Computed values

Nb2GaC (R3m), neutral C vacancy, 28-atom cell by DFT-r2SCAN → mean outward NN displacement Δr around the defect -0.007 Å, maximum host-atom displacement Δr$_{max}$ 0.045 Å
ZrTiSi (P31m), neutral Si vacancy (next to 6 Ti and 3 Zr), 27-atom cell by DFT-PBEsol → DOS within ~0.4 eV of E$_{F}$ 0.947 states/eV per atom
Sc6SiTe5 (C2/m) by optPBE-vdW (remark: doubtful: it includes the strain energy of another functional's geometry) → formation energy per atom -1.14 eV/atom
MgBe$_{5}$NiO$_{8}$ (Immm) by DFT-HSE06 (remark: doubtful) → electron band mass 0.87 m_0
SrCaCo$_{4}$Ga$_{2}$B$_{2}$ (C2) by DFT-PBEsol → formation energy per atom -0.17 eV/atom
Cu$_{2}$ZnGeTe$_{4}$ (I$\bar{4}$), Na at the Cu position ($\mathrm{Na_{Cu}}$) (site 2 of 2), sublattice concentration 1/8 by DFT-PBEsol → ΔE$_{sub}$ -0.57 eV
YMn2Si2 (I4/mmm) by SCAN+rVV10 → DOS within ~0.4 eV of E$_{F}$ 0.489 states/eV per atom, spin polarization ratio near the Fermi energy -31.00 %, largest local spin magnetic moment μ$_{spin}$ 2.290 μ_B; vs lab value: ordered moment 2.4 μB (for Mn)
ZrTiPt$_{2}$Si$_{2}$ (P$\bar{4}$m2), neutral Si vacancy defect ($\mathrm{Vac_{Si}}$) (site 2 of 2), relative to the pure elements, supercell of 48 atoms by vdW-DF-cx (remark: doubtful: it includes the strain energy of another functional's geometry) → defect formation energy 4.14 eV
Cu$_{4}$MnSi$_{2}$S$_{7}$ (P1) by WC → largest local spin magnetic moment μ$_{spin}$ 4.085 μ_B
CaAg$_{4}$P$_{2}$(001) slab (P4$_{2}$/mnm), 10.2 Å slab by DFT-r2SCAN → work function φ 4.53 eV
Pb$_{8}$Se$_{3}$Te$_{5}$ (P$\bar{4}$m2), neutral Te self-interstitial ($\mathrm{Te_{i}}$), relative to the pure elements, supercell of 32 atoms by rVV10 (remark: doubtful: it includes the strain energy of another functional's geometry) → defect formation energy 2.34 eV
Ga$_{2}$Si$_{2}$O$_{7}$ (C2/m), Pb at the Ga position ($\mathrm{Pb_{Ga}}$), sublattice concentration 1/8 by DFT-PBEsol → cell spin magnetic moment 0.998 μ_B, largest local spin magnetic moment μ$_{spin}$ 0.194 μ_B
Ti$_{2}$WRu (P4/mmm), neutral W vacancy defect ($\mathrm{Vac_{W}}$), 32 atoms/cell by r2SCAN+D3(BJ) → DOS within ~0.4 eV of E$_{F}$ 0.853 states/eV per atom
AuAg$_{4}$, slab cut parallel to the (001) plane, slab thickness ca. 10 Å, Miller indices {100} in the underlying cubic lattice, Cu substitution at the outermost Ag positions by DFT-PBEsol → work function φ 4.36 eV
I (P2/c), neutral Xe interstitial ($\mathrm{Xe_{i}}$), 32 atoms/cell by DD-RSH-CAM → calculated max. energy gap near E$_{F}$ 0.990 eV, calculated energy gap between occupied and unoccupied states 0.990 eV; vs lab value: undoped I (Cmce): band gap 1.3 eV
La2Cu2Ga (C2/m) by DFT-r2SCAN → lattice constant a 7.010 Å, unit-cell parameter b 9.184 Å, c-axis lattice parameter 4.340 Å
Ba$_{2}$AlInSn$_{2}$H$_{2}$ (Pm) by DFT-r2SCAN → calculated energy band gap 0.71 eV
La$_{3}$Ag$_{4}$Sn$_{2}$Ge$_{2}$ (C2/m) by DFT-PBEsol → DOS within ~0.4 eV of E$_{F}$ 0.312 states/eV per atom
MgHf$_{2}$Ir$_{3}$(101) slab (P4/mmm), 9.0 Å slab by PET-OMat-S (machine-learned potential) → surface energy γ 2.08 J/m²
Sc$_{2}$Mn$_{2}$SiGe (Pmn2$_{1}$) by DFT-PBEsol (remark: not the ground state) → DOS within ~0.4 eV of E$_{F}$ 0.874 states/eV per atom, spin polarization ratio near the Fermi energy -16.12 %, largest local spin magnetic moment μ$_{spin}$ 1.900 μ_B, mixing energy relative to ScMnSi and ScMnGe in the Pnma structure 1.309 meV/atom
ZrSnSe$_{4}$ (Cmc2$_{1}$), atomically thin sheet, 1 monolayer by rVV10 → electron band mass 0.55 m_0
Cs$_{4}$HBr$_{3}$ (Cmmm), neutral Br vacancy defect ($\mathrm{Vac_{Br}}$) (site 1 of 2), relative to the pure elements, supercell of 32 atoms by DFT (LDA) (remark: doubtful: it includes the strain energy of another functional's geometry) → defect formation energy 4.23 eV
TiSn$_{2}$Se$_{6}$ (C2/m), atomically thin sheet, 2L by DFT (LDA) → work function φ 5.87 eV
AgCd$_{2}$AlS$_{4}$ (I$\bar{4}$2m) by DFT (LDA) (remark: doubtful) → directionally averaged hole effective mass (harmonic mean) 1.228 m_0
In$_{3}$AlN$_{3}$P(010) slab (Cm), 10.7 Å slab by DFT-r2SCAN → mean nearest-neighbour (NN) spacing 1.980 Å, slab thickness between the outermost nuclei 10.36 Å, minimum nearest-neighbour distance 1.652 Å
MgCu$_{2}$SiS$_{4}$ (Pmn2$_{1}$), Ag at the Mg position ($\mathrm{Ag_{Mg}}$), sublattice concentration 1/4 by DFT-PBEsol → calculated max. energy gap near E$_{F}$ 1.760 eV, calculated energy gap between occupied and unoccupied states 0.000 eV; vs lab value: undoped MgCu2SiS4 (orthorhombic, Pmn21): band gap 3.2 eV
LaAl$_{3}$Si (I4mm) by v2-sregTM → DOS within ~0.4 eV of E$_{F}$ 0.452 states/eV per atom
NbRu$_{2}$RhAl$_{2}$(110) slab (P4mm), 8.6 Å slab by DFT-r2SCAN → calculated energy band gap 0.00 eV
Y$_{8}$GeAs$_{3}$Te$_{4}$ (R$\bar{3}$m), S at the Te position ($\mathrm{S_{Te}}$) (site 1 of 2), sublattice concentration 1/8 by DFT (LDA) → DOS within ~0.4 eV of E$_{F}$ 0.331 states/eV per atom
SrWGaO$_{5}$(010) slab (C2/c), 9.1 Å slab by DFT-PBEsol → ionisation energy 5.62 eV
Ba$_{11}$CaSi$_{24}$ (R$\bar{3}$m) by DFT-r2SCAN → DOS within ~0.4 eV of E$_{F}$ 0.522 states/eV per atom
TiVAl$_{2}$(100) slab (I4/mmm), 5.8 Å slab by DFT-r2SCAN (remark: doubtful: the cells may be in different spin or electronic states, so their differences needn't come from the stated change) → DOS within ~0.2 eV of E$_{F}$ 0.551 states/eV per atom